Simulation summary

At the HSE06, with r²SCAN's spin-orbit correction level, spinel MgSc2Se4 (space group #227) shows a calculated band gap in the cell of 1.90 eV. Measurements on it find a band gap of 2.3 eV (powder, optical absorption).